Computed values

Compound & Space group & Case & Method & Result & experimental value \\
\hline
Ag$_3$NbS$_4$ (silver niobium sulfide) & P$\bar{4}$3m & - & r²SCAN & G$_{Hill}$ 11.67 GPa; Hill-averaged Young's modulus 30.35 GPa; C11 55.77 GPa; C12 10.17 GPa; C44 7.19 GPa & - \\
SbIn$_3$O$_6$ & R3 & - & GGA-PBEsol & electron effective mass 1.08 mₑ & - \\
BaSr$_2$O$_3$ (barium strontium oxide) & P$\bar{3}$m1 & - & r²SCAN & atomic volume 18.5 Å3/atom & - \\
rutile WO$_2$ & - & - & DFT-LDA & density of states N(E) averaged over approximately E$_F$ ± 0.2 eV 0.245 states/eV per atom & - \\
NbWV$_2$Si$_4$ (niobium tungsten vanadium silicide) & Pmm2 & - & rev-vdW-DF2 & density of states N(E) averaged over approximately E$_F$ ± 0.2 eV 0.569 states/eV per atom & - \\
B1 LiCl & - & - & WC & atomic volume 16.4 Å3/atom & volume = 17.00 Å³/atom (diffraction) \\
CoF$_2$ (cobalt fluoride) & P4$_2$/mnm & - & HSE & calculated band-gap energy 4.97 eV & - \\
MgAl3 & Cmmm & -1.5% biaxial strain in the (001) plane & PBE+D4 & density of states N(E) averaged over approximately E$_F$ ± 0.2 eV 0.349 states/eV per atom; mean in-plane stress σ$_∥$ (positive = tensile) -2.220 GPa & - \\
Pd-Ni-Au-In compound PdNi$_6$AuIn$_4$ & Pmm2 & - & GGA-PBE & atomic volume 17.0 Å3/atom & - \\
Mn$_2$AsP$_2$ & P6$_3$/mmc & +2.25% biaxial strain parallel to (11$\bar{2}$0) & DFT-LDA & density of states N(E) averaged over approximately E$_F$ ± 0.2 eV 0.736 states/eV per atom & - \\
GaS (gallium sulfide) & - & two-dimensional (2D) nanosheet, in-plane ε$_{xx}$ = ε$_{yy}$ = +1.5% & GGA-PBEsol & mean nearest-neighbor separation 2.347 Å; thickness between the outermost atoms 4.538 Å; minimum first-shell distance around Ga 2.347 Å; longest Ga–neighbour distance in the first coordination sphere 2.428 Å & - \\
LiTlSnAs$_2$ (lithium thallium tin arsenide) & P$\bar{4}$m2 & with the lattice vectors of LiTlSnP$_2$ & SCAN & calculated band-gap energy 0.00 eV & - \\
SiGe3 & P-4m2 & -3% biaxial strain in the (001) plane & HSE & calculated band-gap energy 0.70 eV & - \\
TaO2F & P42/mmc & at 6 GPa & HSE06@PBE & calculated band-gap energy 3.96 eV & TaO2F (perovskite-type with empty A site, Pm-3m) at ambient pressure: band gap = 4.1 eV (powder, diffuse reflectance) \\
TiO$_2$-B & - & +1.5% uniaxial strain parallel to [010] & PET-MAD-S 1.6 (machine-learned potential) & strain energy 1.874 meV atom⁻¹; uniaxial tensile stress (negative in compression) 3.354 GPa & - \\
CSn$_3$O$_8$ & R3m & - & HSEsol & calculated smallest valence-to-conduction band gap at the same k-point 2.013 eV & - \\